First-principles data

Q: What does PBE+D4 give for InAl3PAs3 (space group #6) (uniaxial [001] strain of -2.4%)?
A: The electron effective mass is 0.28 m_e.

In the lab, unstrained Fe (Im-3m) shows a volume of 11.78 Å³/atom (diffraction).
Task: estimate the PET-OMat-S (machine-learned potential) result for Fe (space group #139) ((100)-plane biaxial strain: -2%).
Answer: cell volume per atom 10 Å³/atom

Measurements on WSSe (P3m1) find an optical gap of 1.84 eV (film, 1 layer, photoluminescence band centre).
Q: What does HSE06@PBE give for WSSe (space group #164) ((0001)-plane biaxial strain: +1%)?
A: The computed bandgap is 0.7 eV.

Task: estimate the PET-OMat-S (machine-learned potential) result for WSi2 (space group #123) (lattice fixed to that of FeSi2).
Answer: minimum optical phonon frequency ω_min at the Γ point (imaginary modes negative) 238.5 cm⁻¹

Task: estimate the MACE-MPA-0 (machine-learned potential) result for WMoN2 (space group P3m1) (+2.25% uniaxial strain along [0001], other dimensions held) (remark: without LO-TO splitting).
Answer: maximum zone-center phonon frequency (no LO-TO splitting) 504 cm⁻¹

Q: What does rev-vdW-DF2 give for SnGe4SiN8 (space group C2/m)?
A: The cell volume per atom is 11 Å³/atom.

Q: What does PET-MAD-S 1.6 (machine-learned potential) give for In2AlP2Sb (space group #119) ((001)-plane biaxial strain: +0.75%)?
A: The cell volume per atom is 27 Å³/atom.

Experiment gives unstrained Bi4Te3 (R-3m) a volume of 34.22 Å³/atom (diffraction).
Q: What does LDA give for pilsenite (Bi4Te3) (space group #166) ((0001)-plane biaxial strain: +3%)?
A: The cell volume per atom is 34 Å³/atom.

Q: What does PBE give for a sheet of TaWS2Se2 (+0.5% biaxial strain in its plane) (remark: doubtful)?
A: The workfunction is 5.7 eV.

Task: estimate the PBE+U result for Ba3Al2ZrO8 (space group Cm) (on the lattice of Ba3Al2TiO8).
Answer: hole conductivity effective mass (directional harmonic mean) 2.829 m_e

Task: estimate the PBEsol result for Y2CoAg (space group #123).
Answer: density 7.019 g/cc, average nearest-neighbor distance 2.928 angstrom, lattice parameter along the a axis 3.344 angstrom, cell parameter along the c axis 7.291 angstrom and average nearest-neighbor distance at the 13-coordinate Y site 3.118 angstrom

Q: What does rigid-ion Morse (force field) give for Si2GeO6 (space group #21) ((100)-plane biaxial strain: -1.5%)?
A: The cell volume per atom is 15 Å³/atom.

In the lab, NbNi3 (Pmmn) shows a volume of 12.44 Å³/atom (diffraction).
Q: What does r²SCAN give for δ-NbNi3?
A: The cell volume per atom is 12 Å³/atom.

Task: estimate the r²SCAN result for ordered Sc0.5In0.5N (space group #123) (uniaxial [110] strain of -0.5%).
Answer: electron effective mass 0.13 m_e

Task: estimate the r²SCAN result for ordered Ge0.75Sn0.25 (space group #187) (remark: doubtful).
Answer: ⟨vF⟩ 12.31 10⁵ m/s

Q: What does BLYP give for Pb2NbSnO6 (space group #123)?
A: The computed bandgap is 0.0 eV.